{"compound": "perovskite MnRbF3", "space_group": "Pm-3m, no. 221", "method": "r²SCAN+D3", "volume [Å³ per atom]": 15.0}
{"compound": "spinel Fe2CdO4", "space_group": "Fd-3m, no. 227", "method": "revPBE+D3", "volume [Å³ per atom]": 12.0}
{"compound": "Ni31Si12", "space_group": "P321, no. 150", "method": "BLYP", "volume [Å³ per atom]": 11.6, "measured": "volume = 11.01 Å³/atom (diffraction)"}
{"compound": "half-Heusler BiPdEr", "method": "r2SCAN", "volume [Å³ per atom]": 24.4}
{"compound": "chromite (Cr2FeO4)", "method": "PBE+U", "volume [Å³ per atom]": 10.9, "measured": "volume = 10.50 Å³/atom (diffraction)"}
{"compound": "Rh3Th7", "space_group": "P63mc, no. 186", "method": "AM05", "volume [Å³ per atom]": 26.2, "measured": "volume = 27.40 Å³/atom (diffraction)"}
{"compound": "monoclinic Cu2GeS3", "method": "revTPSS", "volume [Å³ per atom]": 18.4}
{"compound": "Hf3Si2", "space_group": "P4/mbm, no. 127", "method": "r2SCAN", "volume [Å³ per atom]": 17.9}
{"compound": "RhSn2", "space_group": "I4/mcm", "method": "HSE06", "volume [Å³ per atom]": 19.5, "measured": "volume = 19.25 Å³/atom (diffraction)"}
{"compound": "AlPd2", "space_group": "Pnma, no. 62", "method": "r²SCAN+D3", "volume [Å³ per atom]": 14.1}
{"compound": "bcc K", "method": "revPBE+D3", "volume [Å³ per atom]": 70.8, "measured": "volume = 71.77 Å³/atom (66 K, diffraction)"}
{"compound": "Cr2Sr3O8", "space_group": "R-3m, no. 166", "method": "revPBE", "volume [Å³ per atom]": 14.8, "measured": "volume = 13.89 Å³/atom (diffraction)"}
{"compound": "Ru2CeSi2", "space_group": "I4/mmm, no. 139", "method": "revPBE", "volume [Å³ per atom]": 17.3, "measured": "volume = 17.15 Å³/atom (diffraction)"}
{"compound": "YTe3", "space_group": "Cmcm, no. 63", "method": "HSE06+D3", "volume [Å³ per atom]": 27.8}
{"compound": "LaCsP4O12", "space_group": "P21, no. 4", "method": "B3LYP", "volume [Å³ per atom]": 17.0, "measured": "volume = 16.23 Å³/atom (293 K, diffraction)"}
{"compound": "Re2P", "space_group": "Pnma, no. 62", "method": "revPBE", "volume [Å³ per atom]": 14.0, "measured": "volume = 13.62 Å³/atom (diffraction)"}
{"compound": "IrNa2O3", "space_group": "C2/m, no. 12", "method": "revTPSS", "volume [Å³ per atom]": 11.4}
{"compound": "hexagonal LaBr3", "space_group": "P63/m", "method": "vdW-DF2", "volume [Å³ per atom]": 34.1, "measured": "volume = 30.98 Å³/atom (diffraction)"}
{"compound": "C14 Os2Y", "method": "r²SCAN+D3", "volume [Å³ per atom]": 17.7}
{"compound": "CdCl2-type NiI2", "method": "PBE", "volume [Å³ per atom]": 32.8}
{"compound": "NaAsS2", "space_group": "P21/c", "method": "PBE", "volume [Å³ per atom]": 24.8, "measured": "volume = 23.13 Å³/atom (diffraction)"}
{"compound": "Na2In2GeS6", "space_group": "Cc", "method": "PBEsol", "volume [Å³ per atom]": 25.3, "measured": "volume = 25.07 Å³/atom (293 K, diffraction)"}
{"compound": "NiLuC2", "space_group": "Amm2, no. 38", "method": "RPBE", "volume [Å³ per atom]": 11.9}
{"compound": "chalcostibite CuSbS2", "space_group": "Pnma, no. 62", "method": "r²SCAN-L", "volume [Å³ per atom]": 21.2, "measured": "volume = 20.70 Å³/atom (diffraction)"}
{"compound": "LiBa4Ta3O12", "space_group": "P63mc", "method": "HSE06", "volume [Å³ per atom]": 13.9, "measured": "volume = 13.91 Å³/atom (diffraction)"}
{"compound": "Pb2VO8Se2Cl", "space_group": "P21, no. 4", "method": "BEEF-vdW", "volume [Å³ per atom]": 17.1, "measured": "volume = 15.75 Å³/atom (293 K, diffraction)"}
{"compound": "Heusler SnCuRh2", "method": "r2SCAN", "volume [Å³ per atom]": 14.6, "measured": "volume = 14.51 Å³/atom (diffraction)"}
{"compound": "Ba3Sr2Ti5O15", "space_group": "C2/m", "method": "B3LYP", "volume [Å³ per atom]": 12.6}
{"compound": "Sn3Lu5", "space_group": "P63/mcm, no. 193", "method": "vdW-DF-cx", "volume [Å³ per atom]": 25.5}
{"compound": "fluorite ZrO2", "method": "BLYP", "volume [Å³ per atom]": 11.5, "measured": "volume = 10.99 Å³/atom (diffraction)"}
{"compound": "Heusler Co2MnSi", "space_group": "Fm-3m", "method": "r²SCANh", "volume [Å³ per atom]": 10.8, "measured": "volume = 11.09 Å³/atom (diffraction)"}
{"compound": "LaSbS2Br2", "space_group": "P21/c, no. 14", "method": "BLYP", "remark": "it relaxed far from the starting structure", "volume [Å³ per atom]": 39.7, "measured": "volume = 28.48 Å³/atom (diffraction)"}